Computed values

At the r2SCAN level, MnFe4Pt3 [Pmm2] (on the lattice of MnFe4Ni3) (remark: doubtful) shows a net moment of 0.96 μB per atom. According to HSE06+D3(BJ), TiSe2 [P6_3mc] (at 3 GPa) has a calculated band gap of 0.00 eV. In experiments on TiSe2 (1T, normal (undistorted) phase, P-3m1) at ambient pressure, the band gap is 0.08 eV (single crystal, ARPES). At the PBEsol level, CuGaCl4 [I-4] shows a mean electron mass of 0.51 electron masses. According to SevenNet-l3i5 (machine-learned potential), Rb2UO4 [Cmmm] has a lowest optical phonon at the zone centre (negative if imaginary) of 47.65 cm⁻¹. According to HSE06, Mg3LiCu2 [P4/mmm] has a density of states within about 0.2 eV of the Fermi level of 0.270 states/eV per atom. At the HSE06 level, FePt3Ni2 [P-1] (P-1 order) shows a density of states within about 0.4 eV of the Fermi level of 0.353 states/eV per atom, a spin polarisation near the Fermi level of -30.47 % and a largest spin moment on one atom of 3.630 μB. According to rVV10, C10H24N2NiO6 [C2] (at 4 GPa) (remark: without LO-TO splitting) has a top optical phonon of 3488 cm⁻¹. At the HSE06 level, Ag3PSe4 [Pmn2_1] (-3% biaxial strain in the (001) plane) (remark: doubtful: this method may have relaxed the cell to another structure than the given one) shows a volume of 24.5 Å³ per atom.